{"formula": "V3C", "sg": "Cmcm", "case": "(010) surface, 12.6 Å film", "xc": "DFT-HSE06", "remark": "doubtful: it includes the strain energy of another functional's geometry", "E_surf [J/m²]": 3.15}
{"formula": "MoIr2Co", "sg": "Cmcm", "case": "neutral Co-on-Ir antisite, 32-atom cell", "xc": "DFT-PBEsol", "average DOS within approximately ±0.4 eV of the Fermi level [states/eV per atom]": 0.836, "DOS spin polarization near EF [%]": 1.38, "net μ_spin per cell [Bohr magnetons]": 1.608, "maximum local spin moment [Bohr magnetons]": 0.811}
{"formula": "AgAu3Sb", "sg": "C2/c", "xc": "vdW-DF-cx", "volume [Å3/atom]": 18.6}
{"formula": "MoN4Nb3", "sg": "#187", "case": "V(Mo)×, 32 atoms per supercell, pure elements as reference", "xc": "r2SCAN+SOC", "E_form [eV]": -0.40}
{"formula": "AuGa3Sc2", "sg": "#156", "xc": "PET-OMAD-S (machine-learned potential)", "incompressibility [GPa]": 93}
{"formula": "wurtzite InP", "sg": "#186", "case": "Ta(In), substituted fraction x = 1/18", "expt.": "InP (P63mc): band gap 1.42 eV (nanostructure, 300 K, photoluminescence)", "xc": "DFT-PBEsol", "calculated widest gap in the density of states around EF [eV]": 0.955, "calculated energy gap between occupied and unoccupied states [eV]": 0.000}
{"formula": "LaIrPtGa2", "sg": "Cmme", "case": "Au substituting for Pt, 1 in 6", "xc": "HISS", "average DOS within approximately ±0.4 eV of the Fermi level [states/eV per atom]": 0.382}
{"formula": "SrBi2O4", "sg": "R-3m", "case": "Pb substituting for Bi, 1 in 8", "xc": "HSE06+D3(BJ)", "calculated widest gap in the density of states around EF [eV]": 1.738, "calculated energy gap between occupied and unoccupied states [eV]": 0.864, "net μ_spin per cell [Bohr magnetons]": 1, "maximum local spin moment [Bohr magnetons]": 0.206}
{"formula": "thortveitite-type Ge2O7Sc2", "sg": "#12", "case": "Cu(Ge), with 25% copper", "xc": "DFT-PBEsol", "net μ_spin per cell [Bohr magnetons]": 3, "maximum local spin moment [Bohr magnetons]": 0.998}
{"formula": "S3SeZn4", "sg": "#8", "case": "V(Se)× (site 1 of 2), supercell of 32 atoms", "xc": "DFT-PBEsol", "calculated widest gap in the density of states around EF [eV]": 1.615, "calculated energy gap between occupied and unoccupied states [eV]": 1.615}
{"formula": "(11-20)-oriented MgPbSe2 surface", "sg": "#160", "case": "12.0 Å thick film", "xc": "DFT-r2SCAN", "CBM depth below vacuum [eV]": 3.05}
{"formula": "(100)-oriented Ba3Ge2In2 surface", "sg": "#71", "case": "11.2 Å thick film", "xc": "DFT-PBEsol", "average DOS within approximately ±0.2 eV of the Fermi level [states/eV per atom]": 1.100}
{"formula": "Mg2TiIr5B2", "sg": "P4/mbm", "case": "N substituting for B, 1 in 8", "xc": "DFT-PBEsol", "ΔE_sub [eV]": 3.43}
{"formula": "AsTi", "sg": "#198", "expt.": "AsTi (P63/mmc): band gap 0 eV (metallic, no gap)", "xc": "DFT-HSE06", "calculated bandgap energy [eV]": 0.00}
{"formula": "ScHfZr6", "sg": "Amm2", "xc": "DFT-r2SCAN", "E_form [eV atom⁻¹]": -0.01}
{"formula": "Al5CuZr2", "sg": "#55", "case": "Hf(Zr), substituted fraction x = 1/8", "xc": "PET-OMat-S (machine-learned potential)", "ΔE_sub [eV]": 0.36}
{"formula": "In7Al", "sg": "Fm-3m", "case": "Mg substituting for In (next to 12 In), 1 in 28", "xc": "DFT-PBEsol", "remark": "doubtful", "average DOS within approximately ±0.4 eV of the Fermi level [states/eV per atom]": 0.545}
{"formula": "TaWCr2", "sg": "Fm-3m", "xc": "HSE03+SOC", "average DOS within approximately ±0.2 eV of the Fermi level [states/eV per atom]": 0.444, "average vF [10⁵ m/s]": 5.412}
{"formula": "AgBCd2Se4", "sg": "#82", "xc": "revTPSS", "remark": "doubtful: it includes the strain energy of another functional's geometry", "E_form [eV atom⁻¹]": -0.24}
{"formula": "Sr2Y2Au2SeS5", "sg": "Pm", "xc": "DFT-r2SCAN", "E_mix (ref. SrYAuSe3 and SrYAuS3, both P21/m) [meV per atom]": 17.93}
{"formula": "AsGa6In2N7", "sg": "#156", "case": "V(N)× (site 4 of 7), supercell of 48 atoms", "xc": "SCAN0", "remark": "doubtful", "net μ_spin per cell [Bohr magnetons]": 0.500, "maximum local spin moment [Bohr magnetons]": 0.058}
{"formula": "Mo5Nb2Ta", "sg": "#139", "xc": "PET-MAD-S 1.6 (machine-learned potential)", "incompressibility [GPa]": 165}
{"formula": "CsPbI3", "sg": "Cmcm", "expt.": "CsPbI3 (orthorhombic Pnma): bulk modulus 27.7 GPa (298 K, synchrotron XRD)", "xc": "DFT-r2SCAN", "incompressibility [GPa]": 15}
{"formula": "PtSe8Sn2Ti", "sg": "#1", "case": "V(Sn)× (site 2 of 2), 24 atoms per supercell, pure elements as reference", "xc": "PET-OMat-S (machine-learned potential)", "remark": "doubtful: it includes the strain energy of another functional's geometry", "E_form [eV]": 1.84}